Y2Fe2Si2C (C2/m): theory against experiment

Band gap: calculated: HISS 0.00 eV; SCAN 0.00 eV; mBEEF 0.00 eV; r2SCAN+SOC 0.00 eV; HSE06 hybrid DFT 0.00 eV; OFR2 0.00 eV; DFT-LDA 0.00 eV; DFT (PBEsol) 0.00 eV; r2SCAN meta-GGA 0.00 eV | experiment: 0 eV (a metal, no gap)